Simulation summary

AuCuF₂O₄, 2D form by DFT-PBEsol (remark: doubtful) → directional harmonic mean hole mass ⟨1/mh*⟩⁻¹ 2.496 m_0
ZrSe2, sheet, -2.4% uniaxial strain along a shortest lattice vector by DFT-PBEsol → ionization energy 5.33 eV
SrHF (F-43m), +1.5% biaxial strain in the (001) plane by DFT-PBEsol → ε(0) 8.5
CrCoAs (P-62m) by DFT (LDA) (remark: not the ground state) → mean density of states in a window of roughly ±0.2 eV centred on EF 1.185 states/eV per atom, spin polarisation of the electronic states near the Fermi level 19.41 %, maximum local spin moment 2.570 μB
CGe₂Si₂Sn (Imm2) by WC → atomic volume 19.4 A^3/atom
Ru₃Si₃VZr₂ (Amm2) by DFT-PBE → unit-cell parameter a 3.664 angstrom, lattice constant b 11.22 angstrom, unit-cell parameter c 6.680 angstrom, crystallographic density Dx 7.510 g/cc, mean distance to the closest neighbouring atom 2.529 angstrom, minimum first-shell coordination distance d_min of V 2.579 angstrom
zinc-blende InP (F-43m), -2% uniaxial strain along [111] by PET-MAD-S 1.6+D3(BJ) (machine-learned potential) (remark: without LO-TO splitting) → top zone-centre optical mode 303 cm⁻¹; vs lab value: InP (F-43m): highest zone-centre phonon = 304 cm⁻¹ (at room temperature, by Raman scattering, on a single crystal)
AsNbO₄ (Cmmm) by DFT-PBEsol (remark: doubtful) → one-third of the trace of the high-frequency dielectric tensor 15.71
Se₅TaV (I4mm), pressurized to 1 GPa by DFT-PBEsol → mean density of states in a window of roughly ±0.2 eV centred on EF 0.652 states/eV per atom
hcp Pd (P63/mmc) by SevenNet-0 (machine-learned potential) → Debye characteristic temperature from elastic data 263.7 K; vs lab value: Pd (Fm-3m): Debye temperature = 275 K (from elastic constants, elastic constants extrapolated to 0 K)
CaO₆PbTi₂ (Pmm2), uniaxial strain ∥ [010]: -2.25% by DFT-PBEsol → energy relative to the unstrained structure 2.655 meV/atom, uniaxial stress (+ tensile, − compressive) -3.006 GPa
MoSe₄V (P-6m2) by rev-vdW-DF2 → ΔEf -0.70 eV per atom
CuO₅Sr₂Tl (P4/mmm), constrained to the Ba₂CuTlO₅ lattice by DFT-PBE (remark: doubtful) → mean density of states in a window of roughly ±0.2 eV centred on EF 0.501 states/eV per atom
Hf2Ti2CN3 (R3m), +1% biaxial strain in the (0001) plane by DFT-PBE → atomic volume 11.1 A^3/atom
MoS₂, 2D form, uniaxially strained by +3% along a shortest lattice vector by GFN1-xTB (tight binding) → electron band mass 0.52 m_0
Al₂Sb₇Sc₅ (C2/m) by SevenNet-l3i5 (machine-learned potential) → atomic volume 25.3 A^3/atom